BaSn2P2 (space group #139) / PW91 / electronic density of states near the Fermi level (within about 0.2 eV) 0.455 states/eV per atom
LiLaSb2O7 (space group I-4m2), -4.5% biaxial strain in the (001) plane / SCAN / hole effective mass (harmonic mean over directions) 1.587 m_0
NiAs-type CrSb, NM calculation / SCAN / electronic density of states near the Fermi level (within about 0.4 eV) 1.236 states/eV per atom
Te2SO9 (space group #65) / PBE (remark: doubtful) / electronic density of states near the Fermi level (within about 0.4 eV) 0.257 states/eV per atom
Ta3Cr8Al (space group #156) / PBE / largest atomic spin magnetic moment 0.000 Bohr magnetons
SnCd3Se2Te2 (space group P4mm), +3% biaxial strain in the (001) plane / rev-vdW-DF2 / electronic density of states near the Fermi level (within about 0.2 eV) 0.235 states/eV per atom / strain energy per atom 14.71 meV per atom / average in-plane stress (σxx + σyy)/2 (tensile > 0) 2.866 GPa
Pb5STe4 (space group I4/mmm) / PBE / mean atomic volume 33.9 Å³/atom
ZnSnO2 (space group #107) / PBEsol / hole effective mass (harmonic mean over directions) 0.535 m_0
NiAg2In (space group P3m1) / PET-OMat-S (machine-learned potential) / elastic stiffness coefficient c44 37.01 GPa / Poisson's ratio (Voigt–Reuss–Hill average) 0.355 / longitudinal acoustic velocity (polycrystalline average) 3.541 km/s / shear sound speed (polycrystalline) 1.680 km/s / ΘD (elastic) 216.4 K
SrAl2SnO6 (space group R32) / PBE / unit-cell parameter a 5.317 Å / c lattice constant 13.20 Å / calculated density 5.493 g/cm³ / mean nearest-neighbor separation 1.983 Å
In4Ga2As3Sb3 (space group Amm2), +4.5% shear strain between [100] and [010] / PBEsol / mean nearest-neighbor separation 2.740 Å / shortest Ga–neighbor distance in the first coordination shell 2.601 Å / longest Ga–X distance (X = first-shell neighbor) 2.929 Å
TaWC2 (space group #123) / r2SCAN / elastic stiffness coefficient c13 168.3 GPa / elastic stiffness coefficient c33 754.8 GPa / elastic stiffness coefficient c44 170.4 GPa
CuI (space group Fm-3m) / PBE+D3(BJ) / calculated density 7.039 g/cm³ / mean nearest-neighbor separation 2.822 Å / unit-cell parameter a 5.643 Å / shortest interatomic distance involving Cu 2.822 Å [expt.: CuI (marshite, zincblende, F-43m): density 5.69 g/cm³]
LiSbS2 (space group #47) / PBE / electronic density of states near the Fermi level (within about 0.2 eV) 0.374 states/eV per atom / Fermi-surface average of vF 5.093 10⁵ m/s
Sc5Ga2N7 (space group #166) / PBE / hole effective mass (harmonic mean over directions) 0.496 m_0
rock-salt SnAs (space group Fm-3m) / PBE / bulk elastic modulus 64 GPa
ordered Hg0.2Cd0.4Zn0.4S (space group #160), +2% equibiaxial strain in (0001) / PBE / hole effective mass (harmonic mean over directions) 0.287 m_0 / strain energy per atom 5.230 meV per atom / average in-plane stress (σxx + σyy)/2 (tensile > 0) 1.888 GPa
Ca3WO6 (space group #148), +2% (0001) biaxial strain, out-of-plane dimension fixed / LDA / computed minimum direct band gap 3.148 eV
Zn2PI (space group P-6m2) / revPBE / formation energy from the elements -0.05 eV atom⁻¹
HfNbO4 (space group #115), cell parameters taken from HfTiO4 / PBE / computed band gap 0.00 eV
cubic CaTiO3 (space group Pm-3m), at 3 GPa / PBEsol (remark: without LO-TO splitting) / highest Γ-point phonon frequency 611 cm⁻¹
NbWS2Se2 (space group #6), -0.75% uniaxial deformation along [010] / LDA / electronic density of states near the Fermi level (within about 0.4 eV) 0.387 states/eV per atom
ZrVSi2 (space group #26) / MACE-MPA-0 (machine-learned potential) / mean atomic volume 15.8 Å³/atom
CaHfAg2Sn4 (space group #123), -1.5% uniaxial deformation along [110] / PBEsol / electronic density of states near the Fermi level (within about 0.2 eV) 0.421 states/eV per atom / strain energy per atom 1.684 meV per atom / applied uniaxial stress (σ > 0 for tension) -1.549 GPa
HfSnS2Se2 (space group #156) / PBEsol / average electron effective mass 0.46 m_0
Sr2VReO6 (space group Fm-3m) / AM05 / electronic density of states near the Fermi level (within about 0.2 eV) 0.408 states/eV per atom / largest atomic spin magnetic moment 0.000 Bohr magnetons
RuNiGeSi (space group #4), +1% uniaxial deformation along [010] / PW91 / computed band gap 0.00 eV
Ba2MgCl4I2 (space group #139) / PBEsol / formation energy from the elements -2.09 eV atom⁻¹
Zr10CrSb5 (space group #97), +2% uniaxial deformation along [110] / PBEsol / electronic density of states near the Fermi level (within about 0.4 eV) 0.845 states/eV per atom / strain energy per atom 5.036 meV per atom / applied uniaxial stress (σ > 0 for tension) 3.856 GPa
Be2Mn (space group #194) / TPSS / computed band gap 0.00 eV
FeSi-type RuSi, +1.5% (001) biaxial strain, out-of-plane dimension fixed / PBE0 (remark: doubtful: the step to a band edge, which was taken from another method's bands, may not hold here) / computed minimum direct band gap 1.406 eV [expt.: unstrained RuSi (P213): band gap 0.31 eV (activated resistivity)]
TiMo3Se8 (space group #187) / optB88-vdW / mean atomic volume 21.9 Å³/atom